1. CsTlTaCl₆ (P3m1, No. 156), (0001) in-plane biaxial strain of -1.5%: PBEsol atomic volume 27.5 A^3/atom
2. Y6Ga2N (Fm-3m): r2SCAN formation energy per atom -0.71 eV atom⁻¹
3. Ag₂InSbSe₄ (I4̄m2, No. 119), (001) in-plane biaxial strain of +1%: vdW-DF2 density of states within about 0.2 eV of the Fermi energy 0.277 states/eV per atom
4. In2Li2SrP2 (R-3m): PBEsol atomic volume 21.1 A^3/atom
5. Ti₄Mo₃ (C2/m, No. 12): LDA density of states within about 0.2 eV of the Fermi energy 1.329 states/eV per atom
6. MgCo₆As₄ (P6̄m2, No. 187): PBEsol theoretical density 8.190 g cm⁻³, ⟨dNN⟩ 2.350 angstrom, lattice constant a 6.767 angstrom, c 3.464 angstrom, average first-shell bond length around the Co site 2.485 angstrom
7. B₆PAs₃Sb₂ (P3m1, No. 156): rSCAN theoretical lowest direct bandgap 1.260 eV
8. Fe₈Rh₃Pd₂Ni₃ (Amm2, No. 38): MACE-MPA-0 (machine-learned potential) polycrystalline shear modulus in the Voigt-Reuss-Hill approximation 64.67 GPa, Young's modulus E in the Hill approximation 171.8 GPa, VRH Poisson's ratio 0.328, vL (polycrystal) 5.254 km s⁻¹, polycrystalline transverse sound velocity 2.657 km s⁻¹, θD from the mean sound velocity 377.5 K
9. V9MoW (Cm): r2SCAN minimum first-shell coordination distance d_min of W 2.544 angstrom, first-shell W bond distance (max.) 3.062 angstrom
10. Li₂CP₂ (I4/mmm, No. 139): PBEsol atomic volume 23.5 A^3/atom
11. Ca₂AuCu₄As₃ (P4̄m2, No. 115), (001) in-plane biaxial strain of +2.4%: HSE06 theoretical electronic band gap 0.00 eV
12. TiAuAl (P6₃/mmc, No. 194), (101̄0) in-plane biaxial strain of +0.75%: r2SCAN c 5.797 angstrom, theoretical density 9.194 g cm⁻³, ⟨dNN⟩ 2.662 angstrom, minimum first-shell coordination distance d_min of Al 2.544 angstrom, first-shell Al bond distance (max.) 2.944 angstrom, lattice strain perpendicular to the (101̄0) planes -0.572 % [measured: unstrained TiAuAl (InNi2 type, P63/mmc): a = 4.407, c = 5.829 Å (annealed at 500 C, quenched, X-ray powder diffraction)]
13. AgAuS₂ (C2/m, No. 12), (010) in-plane biaxial strain of +1.5%: rev-vdW-DF2 theoretical electronic band gap 0.00 eV
14. ZnMn2SnO6 (R3), spins alternating (0001) planes: mTASK maximum spin magnetic moment on a single atom 4.606 μB
15. Ta₄V₂FeCo (P4/mmm, No. 123): PBEsol theoretical density 13.48 g cm⁻³, ⟨dNN⟩ 2.652 angstrom, lattice constant a 3.077 angstrom, c 24.48 angstrom, average of the 8 shortest interatomic distances from the Co site 2.644 angstrom
16. BaMgInGa2 (F222): PET-OMat-S (machine-learned potential) formation energy per atom -0.40 eV atom⁻¹
17. Cr2TaHfC4 (P2/m): r2SCAN (remark: not the ground state) formation energy per atom -0.42 eV atom⁻¹
18. CrB-type VB (Cmcm), -1.5% uniaxial strain along [100]: SevenNet-0 (machine-learned potential) atomic volume 9.0 A^3/atom [measured: unstrained VB (Cmcm): volume = 9.43 Å³/atom (diffraction)]
19. Hf2ZrNbS8 (P3m1), at 6 GPa: r²SCAN+D3(BJ) atomic volume 19.3 A^3/atom
20. H₄PbPCl₃ (R3, No. 146): r2SCAN formation energy per atom -0.64 eV atom⁻¹
21. InAl5P2As4 (P3m1), -1% biaxial strain in the (0001) plane: DD-PBE0 theoretical lowest direct bandgap 1.798 eV, median photon energy of the optical transitions 4.991 eV
22. NaHg₂GaS₄ (I4̄2m, No. 121), (001) in-plane biaxial strain of +2.25%: LDA CBM effective mass 0.11 m_0
23. ZrZnPbAl (Pmmm, No. 47): HSE06 (remark: doubtful) ⟨vF⟩ 7.685 10⁵ m/s
24. CoAgAl₂ (Fm3̄m, No. 225), external pressure of 10 GPa: PBEsol density of states within about 0.2 eV of the Fermi energy 0.530 states/eV per atom, ⟨vF⟩ 5.565 10⁵ m/s
25. Zr₆IrSb₂ (P6̄2m, No. 189), under biaxial strain of +2.4% in the (0001) plane, other dimensions fixed: PBEsol theoretical electronic band gap 0.00 eV
26. Pd₅In (Cmmm, No. 65): HSE06 theoretical electronic band gap 0.00 eV
27. wurtzite AlSb (P63mc): WC atomic volume 29.6 A^3/atom [measured: AlSb (F-43m): volume = 28.86 Å³/atom (diffraction)]
28. ZrPtS₄ (P2/m, No. 10), (100) in-plane biaxial strain of -1%: MACE-MPA-0+D3(BJ) (machine-learned potential) E_strain 1.723 meV/atom, half-trace of the in-plane stress tensor (compression negative) -1.381 GPa
29. potassium nickel trichloride (Pm3̄m, No. 221), in the KHgCl₃ lattice: PBEsol theoretical electronic band gap 0.00 eV
30. thortveitite-type scandium pyrogermanate, external pressure of 9 GPa: rigid-ion Morse (force field) atomic volume 12.0 A^3/atom
31. Fe₇Mn₃ (P3m1, No. 156): r2SCAN (remark: doubtful: the cells may be in different spin or electronic states, so their differences needn't come from the stated change) density of states within about 0.2 eV of the Fermi energy 1.190 states/eV per atom
32. Sr₄GeTeSe₄ (I4/m, No. 87), in the Ca₄GeTeSe₄ lattice: HSE06 theoretical lowest direct bandgap 1.941 eV